DFT results

We ran r2SCAN+rVV10 on CaGa₂S₄ (space group Cccm, #66) and found that its modulus of elasticity in shear is 29 GPa and its modulus of elasticity in tension is 71 GPa.

When CdCo₂O₄ spinel is calculated with r2SCAN+rVV10, the modulus of elasticity in shear is 58 GPa and the modulus of elasticity in tension is 159 GPa.

When Zn₂AlO₂N (space group Cmc2₁, #36) is calculated with r2SCAN+rVV10, the modulus of elasticity in shear is 65 GPa and the modulus of elasticity in tension is 172 GPa.

We ran r2SCAN on Ag2FeSnSe4 (space group I-4) and found that its modulus of elasticity in shear is 14 GPa and its modulus of elasticity in tension is 38 GPa.

When ScNi2Ge3 (space group I4/mmm) is calculated with r2SCAN, the modulus of elasticity in shear is 33 GPa and the modulus of elasticity in tension is 88 GPa.

We ran r2SCAN on DyHf₄Ru₅ (space group P4/mmm, #123) and found that its modulus of elasticity in shear is 95 GPa and its modulus of elasticity in tension is 243 GPa.

We ran r2SCAN+rVV10 on Eu₃Tl₂ (space group P4/mbm, #127) and found that its modulus of elasticity in shear is 16 GPa and its modulus of elasticity in tension is 42 GPa.

When LiTbS₂ (space group R3̄m, #166) is calculated with r2SCAN, the modulus of elasticity in shear is 31 GPa and the modulus of elasticity in tension is 76 GPa.

When Ca₄AgIn₁₂ (space group Im3̄m, #229) is calculated with r2SCAN, the modulus of elasticity in shear is 20 GPa and the modulus of elasticity in tension is 52 GPa.

When Ir2VSn (space group I4/mmm) is calculated with r2SCAN, the modulus of elasticity in shear is 99 GPa and the modulus of elasticity in tension is 260 GPa.

We ran r2SCAN on Ba₈Nb₇VO₂₈ (space group Cm, #8) and found that its modulus of elasticity in shear is 15 GPa and its modulus of elasticity in tension is 40 GPa.

We ran r2SCAN+rVV10 on orthorhombic ZnSb (space group Pbca) and found that its modulus of elasticity in shear is 36 GPa and its modulus of elasticity in tension is 89 GPa. Experiment gives it a shear modulus of 30.6 GPa (polycrystal, 295 K, from ultrasonic speeds and density) and a Young's modulus of 80.6 GPa (single crystal, 300 K, Hill average of ultrasonic elastic constants).

We ran PBEsol on Y2Mo2C3 (space group C2/m) and found that its modulus of elasticity in shear is 107 GPa and its modulus of elasticity in tension is 264 GPa.

We ran r2SCAN+U+rVV10 on Lu2NiMnO6 (space group P21/c) and found that its modulus of elasticity in shear is 98 GPa and its modulus of elasticity in tension is 254 GPa.

We ran r2SCAN+U+rVV10 on Cu₃VO₆ (space group Cmc2₁, #36) and found that its modulus of elasticity in shear is 32 GPa and its modulus of elasticity in tension is 82 GPa.

We ran r2SCAN on YMoN₂ (space group C2/m, #12) and found that its modulus of elasticity in shear is 150 GPa and its modulus of elasticity in tension is 373 GPa.